orthorhombic Mg₂O₃V [Immm], under uniaxial strain of +2% in the [010] direction
functional: TASK
largest spin moment on one atom: 2.667 μB

hexagonal AlCu₆Sn [P6̄m2], at the lattice parameters of Cu₆InSn
functional: DFT-r2SCAN
bulk modulus: 96 GPa

tetragonal Ba₂Cu₃O₆Y [P4/mmm]
functional: DFT-r2SCAN
formation energy: -2.2 eV/atom

trigonal NbS₇TeW₃ [P3m1]
functional: SCAN+rVV10
volume: 19 Å³/atom

Fe3Al3Si [R-3m]
functional: PBEsol+SOC
density of states within about 0.2 eV of the Fermi level: 0.786 states/eV per atom

hexagonal boron nitride, under uniaxial strain of +1% in the [11̄00] direction
functional: rev-vdW-DF2
volume: 9 Å³/atom
experiment: unstrained BN (P63/mmc): volume = 9.04 Å³/atom (diffraction)

monoclinic C₇H₈N₄Te [P2₁]
functional: rVV10
bulk modulus: 8 GPa

cubic FeMg₄Ni₄Ru₃Ti₄ [P4̄3m]
functional: SG4
volume: 13 Å³/atom

PdAlSn [R3m]
functional: MS-PBEl
remark: doubtful: it includes the strain energy of another functional's geometry
formation energy: -0.3 eV/atom

cubic CdGaIrNi [F4̄3m]
functional: DFT-r2SCAN
volume: 15 Å³/atom

orthorhombic NiPt₂Si₃Ti₃ [Imm2]
functional: TASK
mean electron effective mass: 1.50 m_e

monoclinic CaNbO₆V [Cm], applied [010]–[100] shear of +1.5%
functional: DFT-PBEsol
median energy of the optical transitions: 6.109 eV
energy relative to the unstrained cell: 0.448 meV/atom
shear stress: 0.748 GPa